Relaxed structures from a DFT study of Co on Cd's site in CdTe (F-43m)

They can include metastable forms and reference structures, such as a clean host or a free molecule. Learned potentials proposed many of the starting structures, and made any amorphous part.

A periodic cell (Cd26CoTe27, charge +1, net moment 2 μB), relaxed in r2SCAN+rVV10:
54
Lattice="9.7754 0 -9.7754 0 9.7754 -9.7754 9.7754 9.7754 0" pbc="T T T"
Cd 13.007 13.006 -19.523
Te 11.273 11.263 -18.053
Te 18.031 18.031 -18.032
Te 14.661 14.67 -17.937
Cd 9.778 6.572 -16.317
Cd 13.005 9.823 -16.318
Cd 9.806 13.007 -16.316
Cd 16.289 13.072 -16.287
Cd 13.047 16.312 -16.282
Te 11.422 8.141 -14.66
Te 8.165 11.391 -14.654
Te 14.663 11.408 -14.663
Te 11.394 14.671 -14.664
Te 17.935 14.671 -14.661
Te 14.665 17.943 -14.661
Cd 6.51 6.535 -13.039
Cd 9.79 9.77 -13.016
Cd 16.321 9.818 -13.006
Cd 6.525 13.037 -13.026
Cd 19.527 13.006 -13.007
Cd 13.041 13.071 -13.034
Te 11.404 4.854 -11.405
Te 8.151 8.128 -11.398
Te 14.661 8.138 -11.424
Te 4.896 11.391 -11.386
Te 11.409 11.409 -11.409
Te 8.147 14.663 -11.405
Te 14.665 14.671 -11.388
Te 18.047 11.268 -11.277
Te 11.296 18.031 -11.293
Cd 9.775 6.499 -9.774
Cd 3.233 6.572 -9.771
Cd 16.322 6.57 -9.774
Cd 6.533 9.771 -9.758
Cd 13.018 9.766 -9.79
Cd 9.776 13.046 -9.775
Cd 16.319 13.005 -9.796
Co 9.77 19.512 -9.779
Te 11.398 8.124 -8.151
Te 14.653 11.386 -8.164
Te 8.145 4.854 -8.143
Te 4.89 8.142 -8.127
Te 8.141 11.41 -8.14
Te 11.403 14.662 -8.147
Cd 6.548 0.032 -6.543
Cd 6.514 6.502 -6.513
Cd 9.76 9.767 -6.531
Cd 13.027 13.034 -6.524
Te 4.886 4.853 -4.888
Te 8.128 8.137 -4.889
Te 11.385 11.388 -4.896
Cd 3.261 6.502 -3.26
Cd 3.232 0.032 -3.228
Cd 9.78 6.57 -3.229

A periodic cell (Cd26CoTe27, charge +1, net moment 4 μB), relaxed in r2SCAN+rVV10:
54
Lattice="9.7754 0 -9.7754 0 9.7754 -9.7754 9.7754 9.7754 0" pbc="T T T"
Cd 12.999 13.001 -19.529
Te 11.277 11.271 -18.048
Te 18.026 18.023 -18.025
Te 14.654 14.656 -17.938
Cd 9.765 6.567 -16.318
Cd 12.999 9.821 -16.325
Cd 9.8 13.002 -16.324
Cd 16.286 13.071 -16.284
Cd 13.05 16.308 -16.278
Te 11.414 8.142 -14.664
Te 8.152 11.395 -14.663
Te 14.662 11.396 -14.664
Te 11.392 14.658 -14.671
Te 17.936 14.659 -14.655
Te 14.665 17.94 -14.661
Cd 9.781 9.783 -13.027
Cd 16.326 9.82 -12.999
Cd 6.526 13.039 -13.026
Cd 19.532 13.001 -13.001
Cd 13.043 13.07 -13.038
Cd 16.283 16.305 -13.043
Te 11.404 4.865 -11.406
Te 8.146 8.132 -11.403
Te 14.665 8.139 -11.414
Te 4.89 11.396 -11.399
Te 11.408 11.406 -11.408
Te 8.146 14.665 -11.406
Te 14.672 14.657 -11.387
Te 18.043 11.275 -11.282
Te 11.303 18.023 -11.298
Cd 9.776 6.511 -9.774
Cd 3.235 6.566 -9.784
Cd 16.322 6.567 -9.759
Cd 6.523 9.784 -9.768
Cd 13.028 9.781 -9.78
Cd 16.326 13 -9.791
Cd 9.776 13.054 -9.774
Co 9.771 19.522 -9.779
Te 14.658 11.392 -8.152
Te 8.146 4.865 -8.144
Te 4.886 8.143 -8.134
Te 11.404 8.129 -8.146
Te 8.143 11.406 -8.142
Te 11.403 14.666 -8.146
Cd 6.551 0.004 -6.549
Cd 6.514 6.512 -6.512
Cd 9.77 9.781 -6.52
Cd 13.024 13.037 -6.524
Te 4.885 4.862 -4.889
Te 8.137 8.138 -4.884
Te 11.398 11.392 -4.889
Cd 3.263 6.513 -3.26
Cd 3.227 0.004 -3.223
Cd 9.794 6.568 -3.227

A periodic cell (Cd26CoTe27, charge +3), relaxed in r2SCAN+rVV10:
54
Lattice="9.7754 0 -9.7754 0 9.7754 -9.7754 9.7754 9.7754 0" pbc="T T T"
Te 11.15 11.156 -18.179
Te 18.087 18.117 -18.088
Te 14.653 14.629 -17.938
Cd 13.021 16.263 -16.306
Te 11.384 8.156 -14.662
Te 14.665 11.387 -14.661
Te 11.389 14.629 -14.673
Te 17.931 14.633 -14.661
Te 14.658 17.872 -14.667
Te 8.149 11.377 -14.645
Cd 9.772 9.772 -12.993
Cd 13.033 13.03 -13.035
Cd 16.302 16.267 -13.024
Te 11.393 4.894 -11.396
Te 8.138 8.123 -11.415
Te 14.658 8.161 -11.386
Te 4.906 11.374 -11.4
Te 11.408 11.4 -11.414
Te 14.665 14.632 -11.394
Te 8.168 14.652 -11.383
Te 18.175 11.179 -11.15
Te 11.238 18.117 -11.24
Cd 9.775 6.556 -9.776
Cd 6.562 9.773 -9.78
Cd 12.987 9.773 -9.772
Cd 9.775 12.991 -9.776
Co 9.767 19.444 -9.783
Cd 6.531 3.241 -9.714
Cd 3.248 6.531 -9.743
Te 8.156 4.892 -8.157
Te 4.892 8.157 -8.168
Te 14.64 11.377 -8.155
Te 11.38 14.65 -8.171
Te 11.408 8.124 -8.14
Te 8.138 11.4 -8.142
Cd 9.778 9.775 -6.558
Cd 6.498 0.034 -6.5
Cd 9.72 3.231 -6.538
Cd 3.264 3.29 -6.513
Cd 0.031 6.531 -6.527
Cd 6.51 6.536 -6.502
Cd 3.236 9.751 -6.541
Cd 6.516 13.03 -6.517
Te 4.886 4.892 -4.89
Te 8.164 8.161 -4.889
Te 11.397 11.38 -4.91
Cd 3.274 0.033 -3.277
Cd 6.512 3.291 -3.262
Cd 3.273 6.536 -3.267
Cd 9.746 6.53 -3.25
Cd 0.059 3.242 -3.245
Cd 6.553 9.76 -3.22
Cd 3.239 3.233 -0.059
Cd 6.527 6.531 -0.031

A periodic cell (Cd26CoTe27, charge +3, net moment 2 μB), relaxed in r2SCAN+rVV10 with forces of up to 0.19 eV/Å left:
54
Lattice="9.7754 0 -9.7754 0 9.7754 -9.7754 9.7754 9.7754 0" pbc="T T T"
Cd 13.012 13.005 -19.539
Te 11.262 11.237 -18.063
Te 18.043 18.055 -18.043
Te 14.667 14.647 -17.935
Cd 9.775 6.571 -16.309
Cd 13.005 9.806 -16.318
Cd 9.786 13.007 -16.31
Cd 16.29 13.053 -16.288
Cd 13.043 16.286 -16.284
Te 11.405 8.146 -14.655
Te 8.145 11.397 -14.656
Te 14.664 11.384 -14.661
Te 11.392 14.647 -14.658
Te 17.936 14.645 -14.665
Te 14.663 17.913 -14.663
Cd 13.031 6.519 -13.025
Cd 9.769 9.789 -13.017
Cd 16.321 9.801 -13.006
Cd 13.037 13.052 -13.034
Cd 16.285 16.283 -13.041
Te 11.397 4.859 -11.394
Te 8.136 8.119 -11.415
Te 14.655 8.144 -11.403
Te 4.895 11.398 -11.404
Te 11.401 11.399 -11.403
Te 14.661 14.645 -11.389
Te 8.152 14.674 -11.398
Te 18.058 11.24 -11.268
Te 11.285 18.056 -11.282
Cd 9.774 6.531 -9.776
Cd 3.242 6.571 -9.774
Cd 16.315 6.574 -9.768
Cd 6.535 9.79 -9.781
Cd 13.015 9.789 -9.769
Cd 16.315 13.005 -9.773
Cd 9.773 13.053 -9.776
Co 9.771 19.524 -9.779
Te 8.156 4.858 -8.154
Te 11.396 14.672 -8.154
Te 4.894 8.147 -8.145
Te 11.41 8.117 -8.139
Te 8.148 11.399 -8.147
Te 14.652 11.394 -8.146
Cd 6.53 0.018 -6.526
Cd 3.256 3.292 -6.518
Cd 6.524 6.519 -6.522
Cd 9.781 9.787 -6.531
Te 4.886 4.886 -4.888
Te 8.146 8.141 -4.894
Te 11.405 11.394 -4.897
Cd 6.522 3.293 -3.253
Cd 3.251 0.019 -3.245
Cd 9.785 6.574 -3.235
Cd 9.777 13.007 -3.236

A periodic cell (Cd26CoTe27, charge -1, net moment 2 μB), relaxed in r2SCAN+rVV10:
54
Lattice="9.7754 0 -9.7754 0 9.7754 -9.7754 9.7754 9.7754 0" pbc="T T T"
Cd 12.994 12.986 -19.501
Cd 16.352 16.357 -19.499
Te 18.073 18.057 -18.085
Te 11.311 11.272 -18.012
Te 14.661 14.665 -17.937
Cd 19.495 16.364 -16.355
Cd 16.366 19.5 -16.368
Cd 13.01 9.818 -16.312
Cd 9.823 12.987 -16.329
Cd 16.286 13.064 -16.28
Cd 13.052 16.297 -16.276
Te 11.404 8.131 -14.673
Te 8.141 11.392 -14.676
Te 14.662 11.401 -14.662
Te 11.393 14.663 -14.664
Te 17.94 14.665 -14.658
Te 14.664 17.947 -14.66
Cd 13.023 6.516 -13.025
Cd 9.781 9.78 -13.041
Cd 16.317 9.815 -13.01
Cd 6.522 13.035 -13.029
Cd 19.499 12.975 -12.984
Cd 13.046 13.064 -13.036
Cd 16.279 16.294 -13.045
Cd 9.832 16.356 -12.974
Cd 12.96 19.501 -12.957
Te 11.4 4.852 -11.404
Te 8.146 8.137 -11.405
Te 14.669 8.128 -11.41
Te 4.876 11.395 -11.408
Te 11.405 11.405 -11.406
Te 8.143 14.67 -11.409
Te 14.666 14.667 -11.382
Te 18.019 11.25 -11.305
Te 11.244 18.056 -11.25
Co 9.786 0.081 -9.766
Cd 9.777 6.506 -9.775
Cd 6.51 9.781 -9.768
Cd 13.043 9.777 -9.782
Cd 16.34 12.973 -9.826
Cd 9.776 13.059 -9.773
Cd 12.972 16.364 -9.823
Te 8.148 4.851 -8.152
Te 4.879 8.134 -8.143
Te 11.404 8.136 -8.146
Te 8.144 11.406 -8.143
Te 14.669 11.393 -8.145
Te 11.407 14.671 -8.142
Cd 3.257 3.261 -6.518
Cd 6.53 6.517 -6.528
Cd 9.771 9.779 -6.505
Te 4.888 4.883 -4.888
Te 8.143 8.128 -4.88
Te 11.407 11.395 -4.877

A periodic cell (Cd26CoTe27, charge -3), relaxed in r2SCAN+rVV10:
54
Lattice="9.7754 0 -9.7754 0 9.7754 -9.7754 9.7754 9.7754 0" pbc="T T T"
Cd 12.904 12.919 -19.443
Cd 16.364 16.374 -19.414
Te 11.139 11.125 -18.187
Te 18.106 18.136 -18.095
Te 14.632 14.633 -17.95
Cd 12.933 9.897 -16.397
Cd 9.902 12.924 -16.414
Cd 19.434 16.372 -16.362
Cd 13.05 16.259 -16.279
Cd 16.363 19.481 -16.347
Cd 16.253 13.078 -16.249
Te 11.392 8.155 -14.698
Te 8.143 11.424 -14.685
Te 14.661 11.366 -14.665
Te 11.378 14.646 -14.684
Te 14.666 17.901 -14.658
Te 17.945 14.647 -14.63
Cd 9.789 9.811 -13.062
Cd 13.078 13.078 -13.074
Cd 6.522 6.509 -13.028
Cd 13.028 6.589 -12.998
Cd 6.545 13.066 -13.007
Cd 12.974 19.475 -12.959
Cd 16.41 9.945 -12.915
Cd 19.436 12.933 -12.897
Cd 9.907 16.384 -12.95
Te 11.412 4.87 -11.405
Te 8.156 8.162 -11.397
Te 14.72 8.171 -11.381
Te 4.87 11.419 -11.409
Te 11.422 11.428 -11.405
Te 14.698 14.645 -11.381
Te 8.157 14.723 -11.39
Te 11.23 18.139 -11.207
Te 18.205 11.139 -11.112
Cd 16.425 12.936 -9.879
Cd 12.971 16.372 -9.893
Cd 9.784 6.5 -9.765
Cd 6.496 9.811 -9.759
Cd 13.079 9.803 -9.766
Cd 9.786 13.093 -9.768
Co 9.779 19.431 -9.763
Te 4.859 8.155 -8.159
Te 8.152 4.868 -8.133
Te 11.417 8.155 -8.136
Te 8.151 11.43 -8.127
Te 14.698 11.427 -8.127
Te 11.414 14.717 -8.139
Cd 3.26 3.29 -6.511
Cd 6.556 6.587 -6.521
Cd 9.791 9.804 -6.471
Te 4.901 4.933 -4.874
Te 8.17 8.174 -4.83
Te 11.422 11.428 -4.846

A periodic cell (Cd26CoTe27, charge -2, net moment 1 μB), relaxed in r2SCAN+rVV10 with forces of up to 0.10 eV/Å left:
54
Lattice="9.7754 0 -9.7754 0 9.7754 -9.7754 9.7754 9.7754 0" pbc="T T T"
Cd 12.947 12.965 -19.461
Cd 16.363 16.356 -19.449
Te 11.234 11.203 -18.095
Te 18.111 18.082 -18.103
Te 14.65 14.649 -17.931
Cd 12.972 9.859 -16.353
Cd 9.872 12.965 -16.377
Cd 19.464 16.357 -16.352
Cd 16.391 19.491 -16.374
Cd 16.271 13.063 -16.258
Cd 13.059 16.29 -16.267
Te 11.397 8.139 -14.685
Te 8.15 11.413 -14.684
Te 14.664 11.38 -14.661
Te 11.396 14.651 -14.673
Te 14.668 17.96 -14.656
Te 17.935 14.657 -14.64
Cd 9.791 9.798 -13.051
Cd 13.069 13.065 -13.053
Cd 13.029 6.566 -13.006
Cd 16.365 9.873 -12.962
Cd 6.531 13.05 -13.021
Cd 16.285 16.3 -13.038
Cd 9.881 16.36 -12.957
Cd 19.47 12.973 -12.936
Cd 12.949 19.491 -12.935
Te 11.411 4.869 -11.4
Te 14.701 8.147 -11.385
Te 8.153 8.155 -11.399
Te 4.869 11.413 -11.403
Te 11.42 11.417 -11.402
Te 8.152 14.687 -11.4
Te 14.686 14.656 -11.384
Te 18.103 11.21 -11.224
Te 11.221 18.091 -11.207
Cd 12.972 16.361 -9.859
Co 9.771 0.029 -9.764
Cd 9.785 6.513 -9.767
Cd 6.503 9.799 -9.761
Cd 13.069 9.798 -9.766
Cd 16.394 12.972 -9.849
Cd 9.787 13.076 -9.764
Te 4.869 8.141 -8.152
Te 8.155 4.871 -8.136
Te 11.416 8.152 -8.135
Te 8.149 11.417 -8.13
Te 14.699 11.418 -8.132
Te 11.421 14.685 -8.129
Cd 3.273 3.28 -6.502
Cd 6.546 6.565 -6.519
Cd 9.786 9.797 -6.479
Te 4.9 4.916 -4.874
Te 11.419 11.42 -4.852
Te 8.168 8.147 -4.847

A periodic cell (Cd26CoTe27, net moment 3 μB), relaxed in r2SCAN+rVV10:
54
Lattice="9.7754 0 -9.7754 0 9.7754 -9.7754 9.7754 9.7754 0" pbc="T T T"
Cd 12.998 13.002 -19.533
Te 11.272 11.273 -18.056
Te 18.021 18.024 -18.019
Te 14.655 14.659 -17.936
Cd 9.767 6.557 -16.313
Cd 12.997 9.819 -16.328
Cd 9.797 13.002 -16.329
Cd 16.285 13.059 -16.284
Cd 13.045 16.302 -16.285
Te 11.411 8.149 -14.667
Te 8.156 11.4 -14.658
Te 14.662 11.398 -14.664
Te 11.395 14.659 -14.672
Te 17.934 14.657 -14.655
Te 14.665 17.934 -14.66
Cd 6.515 6.522 -13.036
Cd 9.784 9.777 -13.024
Cd 16.329 9.817 -12.997
Cd 19.537 13.001 -12.995
Cd 13.043 13.058 -13.038
Te 11.405 4.875 -11.406
Te 8.146 8.137 -11.403
Te 14.666 8.147 -11.411
Te 4.892 11.398 -11.396
Te 11.408 11.408 -11.409
Te 8.149 14.665 -11.402
Te 14.671 14.658 -11.39
Te 18.048 11.278 -11.274
Te 11.305 18.022 -11.303
Cd 9.777 6.514 -9.773
Cd 3.236 6.556 -9.782
Cd 16.319 6.558 -9.763
Cd 6.525 9.777 -9.766
Cd 13.026 9.776 -9.78
Cd 9.774 13.037 -9.774
Cd 16.329 13.002 -9.786
Co 9.771 19.502 -9.778
Te 14.656 11.396 -8.153
Te 8.146 4.875 -8.145
Te 4.883 8.148 -8.139
Te 11.403 8.136 -8.145
Te 8.14 11.408 -8.141
Te 11.4 14.663 -8.149
Cd 6.546 0.015 -6.54
Cd 3.254 3.266 -6.519
Cd 6.514 6.519 -6.513
Cd 9.768 9.775 -6.523
Te 4.886 4.875 -4.887
Te 8.138 8.145 -4.883
Te 11.395 11.396 -4.893
Cd 6.521 3.267 -3.253
Cd 3.262 6.521 -3.259
Cd 3.232 0.013 -3.229
Cd 9.79 6.556 -3.235

A periodic cell (Cd26CoTe27, charge +2, net moment 1 μB), relaxed in r2SCAN+rVV10 with forces of up to 0.12 eV/Å left:
54
Lattice="9.7754 0 -9.7754 0 9.7754 -9.7754 9.7754 9.7754 0" pbc="T T T"
Cd 13.014 13.007 -19.526
Te 11.269 11.243 -18.056
Te 18.041 18.055 -18.034
Te 14.667 14.668 -17.93
Cd 9.782 6.577 -16.299
Cd 13.018 9.82 -16.305
Cd 9.797 13.007 -16.308
Cd 16.295 13.07 -16.284
Cd 13.044 16.305 -16.284
Te 11.419 8.153 -14.652
Te 14.674 11.407 -14.654
Te 11.399 14.663 -14.66
Te 17.942 14.663 -14.653
Te 14.669 17.927 -14.657
Te 8.158 11.4 -14.649
Cd 6.518 6.522 -13.03
Cd 9.783 9.782 -13.008
Cd 16.326 9.81 -13.001
Cd 6.53 13.061 -13.018
Cd 13.045 13.066 -13.029
Te 11.403 4.86 -11.394
Te 8.148 8.132 -11.401
Te 14.658 8.149 -11.411
Te 4.901 11.402 -11.388
Te 11.407 11.416 -11.407
Te 8.157 14.681 -11.395
Te 14.669 14.665 -11.38
Te 18.065 11.245 -11.259
Te 11.297 18.056 -11.282
Cd 6.546 3.229 -9.773
Cd 9.777 6.52 -9.773
Cd 3.249 6.577 -9.76
Cd 16.316 6.577 -9.772
Cd 6.541 9.782 -9.764
Cd 13.009 9.777 -9.782
Cd 9.775 13.047 -9.771
Co 9.779 19.508 -9.772
Te 14.648 11.393 -8.156
Te 11.396 14.68 -8.151
Te 8.156 4.86 -8.147
Te 11.403 8.129 -8.143
Te 4.9 8.153 -8.126
Te 8.143 11.415 -8.138
Cd 6.535 0.037 -6.524
Cd 3.252 3.281 -6.522
Cd 6.523 6.511 -6.506
Cd 9.765 9.775 -6.534
Te 4.887 4.871 -4.885
Te 8.141 8.144 -4.886
Te 11.395 11.393 -4.899
Cd 3.264 6.512 -3.253
Cd 3.254 0.039 -3.24
Cd 0.002 3.229 -3.228
Cd 9.791 6.572 -3.233

A periodic cell (Cd26CoTe27, charge +2, net moment 3 μB), relaxed in r2SCAN+rVV10:
54
Lattice="9.7754 0 -9.7754 0 9.7754 -9.7754 9.7754 9.7754 0" pbc="T T T"
Cd 13.001 13.01 -19.533
Te 11.271 11.266 -18.054
Te 18.038 18.021 -18.037
Te 14.658 14.651 -17.936
Cd 9.771 6.564 -16.317
Cd 12.996 9.822 -16.329
Cd 9.795 13.011 -16.322
Cd 16.285 13.064 -16.283
Cd 13.046 16.303 -16.281
Te 11.412 8.141 -14.665
Te 8.153 11.39 -14.665
Te 14.661 11.39 -14.665
Te 11.392 14.652 -14.667
Te 17.935 14.653 -14.659
Te 14.664 17.928 -14.661
Cd 9.763 3.238 -13.003
Cd 9.781 9.787 -13.025
Cd 16.328 9.823 -12.998
Cd 13.044 13.065 -13.039
Cd 16.285 16.301 -13.04
Te 11.406 4.869 -11.405
Te 8.144 8.129 -11.406
Te 14.667 8.141 -11.411
Te 4.886 11.391 -11.399
Te 11.407 11.404 -11.408
Te 8.144 14.655 -11.407
Te 14.668 14.652 -11.388
Te 18.048 11.273 -11.278
Te 11.289 18.02 -11.286
Cd 6.549 3.237 -9.784
Cd 9.777 6.521 -9.774
Cd 3.233 6.562 -9.778
Cd 16.32 6.563 -9.765
Cd 6.526 9.788 -9.77
Cd 13.026 9.787 -9.779
Cd 9.777 13.056 -9.773
Co 9.769 19.528 -9.781
Te 14.663 11.387 -8.15
Te 8.147 4.87 -8.143
Te 4.884 8.143 -8.139
Te 11.407 8.128 -8.143
Te 8.143 11.403 -8.142
Te 11.407 14.654 -8.142
Cd 6.549 0.006 -6.545
Cd 3.257 3.263 -6.516
Cd 6.513 6.526 -6.512
Cd 9.771 9.785 -6.523
Te 4.886 4.869 -4.889
Te 8.139 8.14 -4.883
Te 11.398 11.385 -4.885
Cd 6.519 3.268 -3.257
Cd 3.265 6.526 -3.26
Cd 3.229 0.005 -3.224
Cd 9.786 6.564 -3.23

A periodic cell (Cd63CoTe64, net moment 3 μB), relaxed in r2SCAN+rVV10:
128
Lattice="-13.0339 0 13.0339 0 13.0339 13.0339 -13.0339 13.0339 0" pbc="T T T"
Cd -3.215 0.003 3.218
Cd -13.044 9.824 3.222
Te -4.886 4.881 4.887
Te -8.146 8.142 4.888
Te -11.403 11.412 4.878
Te -14.653 14.66 4.882
Cd -6.517 6.516 6.517
Cd -16.291 9.782 6.514
Cd -9.777 9.783 6.511
Cd -3.257 9.782 6.523
Cd -19.55 13.03 6.518
Cd -13.03 13.033 6.516
Cd -16.286 16.292 6.514
Te -8.147 4.881 8.148
Te -11.403 8.144 8.146
Te -4.887 8.141 8.147
Te -14.659 11.401 8.148
Te -8.143 11.404 8.143
Te -17.919 14.66 8.148
Te -11.401 14.66 8.147
Te -14.659 17.922 8.147
Cd -9.817 0.002 9.819
Cd -16.289 6.514 9.778
Cd -9.778 6.514 9.778
Cd -19.554 9.782 9.776
Cd -13.033 9.775 9.777
Cd -6.511 9.782 9.777
Cd -16.291 13.034 9.777
Cd -9.775 13.034 9.775
Cd -19.553 16.292 9.781
Cd -13.032 16.294 9.776
Cd -16.285 19.561 9.783
Te -11.408 4.877 11.409
Te -14.661 8.141 11.407
Te -8.145 8.143 11.403
Te -17.92 11.401 11.408
Te -11.404 11.4 11.405
Te -4.878 11.411 11.403
Te -21.186 14.659 11.413
Te -14.662 14.659 11.405
Te -8.146 14.66 11.403
Te -17.921 17.921 11.408
Te -11.404 17.921 11.404
Te -14.655 21.193 11.409
Cd -13.034 6.512 13.034
Cd -22.847 9.823 13.025
Cd -16.29 9.775 13.034
Cd -9.776 9.775 13.034
Cd -3.22 9.825 13.043
Cd -19.552 13.032 13.037
Cd -13.034 13.034 13.034
Cd -6.515 13.033 13.031
Cd -22.858 16.248 13.048
Cd -16.292 16.293 13.034
Cd -9.777 16.294 13.032
Cd -19.553 19.554 13.043
Cd -13.034 19.558 13.033
Co -13.034 26.041 13.034
Te -24.564 14.535 14.534
Te -14.55 24.551 14.55
Te -14.659 4.877 14.66
Te -17.922 8.144 14.665
Te -11.406 8.14 14.662
Te -21.189 11.411 14.665
Te -14.662 11.4 14.664
Te -8.146 11.401 14.661
Te -17.921 14.658 14.665
Te -11.405 14.659 14.664
Te -4.881 14.659 14.657
Te -21.205 17.894 14.653
Te -14.664 17.921 14.662
Te -8.148 17.921 14.66
Te -17.902 21.201 14.653
Te -11.411 21.191 14.659
Cd -22.857 13.064 16.244
Cd -26.051 16.247 16.241
Cd -16.289 6.513 16.289
Cd -9.776 6.515 16.29
Cd -19.557 9.782 16.29
Cd -13.033 9.775 16.291
Cd -6.511 9.783 16.292
Cd -16.292 13.034 16.293
Cd -9.776 13.034 16.292
Cd -19.553 16.296 16.29
Cd -13.036 16.294 16.291
Cd -6.515 16.293 16.287
Cd -16.289 19.562 16.29
Cd -9.782 19.56 16.286
Te -14.664 8.143 17.922
Te -17.925 11.404 17.925
Te -11.407 11.401 17.922
Te -21.202 14.657 17.898
Te -14.664 14.659 17.922
Te -8.147 14.66 17.922
Te -24.447 17.894 17.895
Te -17.919 17.922 17.919
Te -11.409 17.921 17.921
Te -21.18 21.18 17.919
Te -14.653 21.201 17.905
Te -17.897 24.45 17.901
Cd -22.81 16.296 19.547
Cd -26.058 19.552 19.547
Cd -9.774 9.782 19.555
Cd -19.551 13.049 19.55
Cd -13.037 13.033 19.553
Cd -16.289 16.297 19.554
Cd -9.782 16.293 19.554
Cd -19.55 19.555 19.551
Cd -13.042 19.552 19.555
Te -14.664 11.411 21.19
Te -17.899 14.657 21.201
Te -11.412 14.658 21.188
Te -21.18 17.92 21.182
Te -14.652 17.894 21.207
Te -24.446 21.2 21.198
Te -17.918 21.179 21.183
Te -21.202 24.449 21.204
Cd -13.021 9.824 22.844
Cd -19.546 16.296 22.813
Cd -22.809 19.561 22.812
Cd -16.246 13.063 22.855
Cd -13.047 16.247 22.86
Te -21.197 21.201 24.449
Te -17.894 17.894 24.45
Te -14.536 14.533 24.564
Te -24.553 24.549 24.551
Cd -16.242 16.246 26.055
Cd -19.547 19.552 26.06

A periodic cell (Cd63CoTe64, charge -1, net moment 2 μB), relaxed in r2SCAN+rVV10:
128
Lattice="-13.0339 0 13.0339 0 13.0339 13.0339 -13.0339 13.0339 0" pbc="T T T"
Cd -3.247 6.494 3.245
Cd -6.525 9.776 3.25
Te -4.888 4.881 4.886
Te -8.149 8.139 4.885
Te -11.407 11.395 4.875
Te -14.668 14.657 4.868
Cd -6.518 6.513 6.515
Cd -9.785 9.775 6.508
Cd -3.251 9.775 6.524
Cd -13.033 13.035 6.493
Cd -6.517 13.036 6.517
Cd -16.285 16.28 6.505
Te -8.148 4.882 8.146
Te -11.404 8.136 8.148
Te -4.888 8.138 8.145
Te -14.662 11.405 8.139
Te -8.147 11.398 8.144
Te -17.926 14.66 8.141
Te -11.406 14.662 8.142
Te -14.666 17.921 8.141
Cd -9.788 6.495 9.787
Cd -13.038 9.771 9.771
Cd -6.512 9.774 9.781
Cd -16.297 13.03 9.771
Cd -9.773 13.034 9.772
Cd -19.562 16.281 9.783
Cd -13.032 16.297 9.773
Cd -16.282 19.558 9.785
Te -11.409 4.854 11.407
Te -14.662 8.137 11.406
Te -8.149 8.136 11.403
Te -17.928 11.406 11.407
Te -11.405 11.399 11.403
Te -4.879 11.394 11.403
Te -21.199 14.658 11.4
Te -14.666 14.662 11.402
Te -8.143 14.66 11.406
Te -17.926 17.921 11.402
Te -11.408 17.929 11.406
Te -14.666 21.2 11.401
Co -13.028 0.127 13.04
Cd -13.034 6.489 13.033
Cd -16.297 9.77 13.03
Cd -9.773 9.77 13.036
Cd -19.574 13.036 13.036
Cd -13.035 13.032 13.033
Cd -6.495 13.033 13.03
Cd -16.295 16.297 13.036
Cd -9.775 16.295 13.03
Cd -19.547 19.555 13.045
Cd -13.034 19.583 13.033
Cd -22.858 16.23 13.082
Cd -16.218 22.885 13.086
Te -14.495 24.594 14.487
Te -24.511 14.534 14.592
Te -17.901 21.203 14.649
Te -14.66 4.853 14.657
Te -17.92 8.136 14.665
Te -11.407 8.137 14.661
Te -21.192 11.396 14.664
Te -14.665 11.399 14.663
Te -8.141 11.404 14.659
Te -17.925 14.662 14.662
Te -11.404 14.66 14.665
Te -4.872 14.656 14.666
Te -21.192 17.91 14.655
Te -14.661 17.929 14.66
Te -8.143 17.919 14.664
Te -11.403 21.201 14.666
Cd -26.021 16.23 16.244
Cd -13.092 22.887 16.214
Cd -16.206 26.006 16.203
Cd -13.031 9.77 16.296
Cd -16.295 13.034 16.296
Cd -9.772 13.028 16.295
Cd -22.827 13.06 16.277
Cd -19.554 16.3 16.293
Cd -13.037 16.296 16.293
Cd -6.507 16.28 16.283
Cd -22.805 19.545 16.296
Cd -16.291 19.567 16.29
Cd -9.788 19.557 16.281
Cd -19.537 22.812 16.293
Te -14.665 8.136 17.919
Te -17.922 11.398 17.922
Te -11.408 11.405 17.928
Te -21.178 14.668 17.924
Te -14.662 14.661 17.925
Te -8.144 14.66 17.924
Te -24.447 17.91 17.91
Te -17.919 17.93 17.919
Te -11.405 17.921 17.926
Te -21.18 21.188 17.921
Te -14.65 21.204 17.901
Te -17.897 24.459 17.895
Cd -22.809 16.3 19.549
Cd -13.048 19.553 19.548
Cd -16.297 22.812 19.536
Cd -19.552 26.052 19.55
Cd -13.036 13.034 19.575
Cd -16.293 16.299 19.554
Cd -9.785 16.281 19.56
Cd -26.057 19.555 19.555
Cd -19.551 19.556 19.551
Cd -22.807 22.813 19.565
Te -14.662 11.394 21.191
Te -17.924 14.666 21.178
Te -11.401 14.659 21.198
Te -21.181 17.929 21.184
Te -14.655 17.908 21.195
Te -24.451 21.202 21.2
Te -17.922 21.187 21.181
Te -21.206 24.459 21.205
Cd -16.276 13.057 22.826
Cd -19.548 16.298 22.81
Cd -16.297 19.543 22.806
Cd -22.81 19.567 22.812
Cd -19.567 22.813 22.807
Cd -13.085 16.224 22.862
Cd -26.012 22.884 22.885
Cd -22.897 26.008 22.896
Te -17.909 17.907 24.449
Te -14.587 14.52 24.515
Te -21.201 21.205 24.454
Te -24.613 24.596 24.607
Cd -16.241 16.222 26.018
Cd -22.888 22.889 26.014
Cd -19.555 19.553 26.056
